Simulation summary

Calculations on TiHfB4 in P6/mmm, No. 191 (1 + 1 superlattice) with HSE06 (remark: doubtful: the average over energy may be far from the value at the Fermi level itself, and can even change the other way) yield a density of states within about 0.4 eV of the Fermi level of 0.104 states/eV per atom. With LAK, we obtain for Al2BP3 in I-4m2, No. 119 a volume of 17.6 Å³/atom. With GAM, we obtain for CuCs5O2Te in P4/mmm, No. 123 a shear modulus (Hill average) of 6.33 GPa, a Young's modulus (Hill average) of 16.76 GPa, an elastic constant C11 of 26.94 GPa, an elastic constant C12 of 8.45 GPa and an elastic constant C13 of 12.08 GPa. Calculations on AlMgPt6 in Fm-3m, No. 225 with mBEEF yield an energy of formation of -0.78 eV/atom. With rVV10, we obtain for BiSeBr in P63mc, No. 186 (+2.25% biaxial strain in the (0001) plane) (remark: without LO-TO splitting) a top optical phonon of 170 cm-1. Experiment gives BiSeBr (Pnma) a highest zone-centre phonon of 180 cm⁻¹ (film, Raman). Calculations on Hg2SiGeP4 in I-4, No. 82 with LDA yield a hole mass (harmonic mean over directions) of 0.152 m_e. With MACE-MPA-0 (machine-learned potential), we obtain for Al2NiPt in Cm, No. 8 an energy of formation of -0.76 eV/atom. With MACE-MPA-0 (machine-learned potential), we obtain for SrIrRhB2 in I-4m2 an energy of formation of -0.54 eV/atom. Calculations on bcc Ta (+1% uniaxial strain along [001]) with LAK yield a resistivity times mean free path, ρλ (in the basal plane) of 4.799 10⁻¹⁶ Ω m², a resistivity times mean free path, ρλ (along c) of 4.981 10⁻¹⁶ Ω m², an energy relative to the unstrained cell of 0.697 meV/atom and a uniaxial stress, positive in tension of 1.226 GPa. Calculations on Zn2SiO4 phase III with HSE06 yield a lowest optical phonon at the zone centre (negative if imaginary) of 70.13 cm⁻¹. Calculations on Au5Cu3 in P4/mmm with PBEsol yield a density of states within about 0.2 eV of the Fermi level of 0.306 states/eV per atom. With HSE06, we obtain for Cs2SCl4IBr in I4mm, No. 107 a computed band gap of 2.38 eV. Calculations on InSc2YN4 in Cmmm, No. 65 with sX-LDA yield a computed band gap of 1.54 eV. Calculations on titanite-type CaGe2O5 in C2/c, No. 15 (-3% uniaxial strain along [010]) with r2SCAN+D3(BJ) (remark: without LO-TO splitting) yield a top optical phonon of 898 cm-1. With r2SCAN, we obtain for NbSi in Cmcm, No. 63 (on the lattice of ZrSi) a density of states within about 0.2 eV of the Fermi level of 0.596 states/eV per atom and a mean Fermi velocity of 4.810 10⁵ m/s. Calculations on Ga2STe2 in Cc, No. 9 with r2SCAN+D4 (remark: doubtful: it includes the strain energy of another functional's geometry) yield an energy of formation of -0.53 eV/atom. With PBEsol, we obtain for TaErBa2O6 in Fm-3m, No. 225 a density of states within about 0.2 eV of the Fermi level of 1.041 states/eV per atom, a spin polarisation near the Fermi level of -100 % and a largest spin moment on one atom of 2.846 μB. With PBEsol+DMFT, we obtain for Ti3Cd in P63/mmc a largest lasting moment of a d shell in the paramagnet of 0.372 μB, a largest instantaneous moment of a d shell of 1.748 μB and a mass enhancement of the quasiparticles of 1.378. Calculations on LaScInN3 in Imm2 with PET-OMat-S+D3(BJ) (machine-learned potential) (remark: doubtful: it relaxed to a cell whose proportions differ from the given one's by over 8%) yield a volume of 14.2 Å³/atom. Calculations on Mg3ZnSn2O8 in R-3m with r2SCAN+D3(BJ) yield a mean electronic relative permittivity of 3.794 and a long-wavelength refractive index (mean over directions) of 1.948. Calculations on AlGa3N4 in P-43m, No. 215 (+1.6% uniaxial strain along [001], other dimensions held) with GFN1-xTB (tight binding) yield an energy relative to the unstrained cell of 1.484 meV/atom and a uniaxial stress, positive in tension of 2.304 GPa. With MS-PBEl, we obtain for In4As3Sb in Pmm2, No. 25 a volume of 30.6 Å³/atom. With HSE06, we obtain for K2RuZnC6N6 in Fm-3m a density of 2.230 g/cm³, a mean distance to the nearest neighbour of 1.606 Å, a lattice constant a of 10.61 Å and a mean distance from the K site to its 24 nearest neighbours of 3.796 Å. With PET-OMAD-S (machine-learned potential), we obtain for CuSrSeF in P4/nmm, No. 129 (+2% uniaxial strain along [110], other dimensions held) an energy relative to the unstrained cell of 2.100 meV/atom and a uniaxial stress, positive in tension of 1.860 GPa. Calculations on Ta2Ti2C3 in C2/m, No. 12 (on the lattice of Cr2Ta2C3) with HSE06 yield a computed band gap of 0.00 eV. Calculations on Au4AgIn in C2/m (-0.8% uniaxial strain along [001]) with r2SCAN yield a lowest optical phonon at the zone centre (negative if imaginary) of 40.49 cm⁻¹. Calculations on NaK2IBr2 in Immm, No. 71 with HSE06 yield a highest zone-centre vibration of the computed cell of 126.8 cm⁻¹ and an energy of mixing from K2NaI3 and K2NaBr3 in the Immm structure of 7.948 meV/atom. With LDA, we obtain for Nb2LiNaS4 in P-3m1, No. 164 a volume of 16.1 Å³/atom. With PET-OMat-S (machine-learned potential), we obtain for Al4PAs3 in P3m1, No. 156 a shear modulus (Hill average) of 41.30 GPa, a Young's modulus (Hill average) of 103.2 GPa, an elastic constant C11 of 128.3 GPa, an elastic constant C12 of 44.85 GPa, an elastic constant C13 of 31.21 GPa and an elastic constant C33 of 145.2 GPa. With rVV10, we obtain for MoVTe4 in P-6m2 (-4.5% uniaxial strain along [1-100]) a lowest optical phonon at the zone centre (negative if imaginary) of 20.88 cm⁻¹. Calculations on Nb2Si in I4/mcm with BLYP yield a density of states within about 0.2 eV of the Fermi level of 0.789 states/eV per atom. With PET-OMat-S (machine-learned potential), we obtain for FeMnSi8 in Cmmm, No. 65 a bulk modulus of 126 GPa.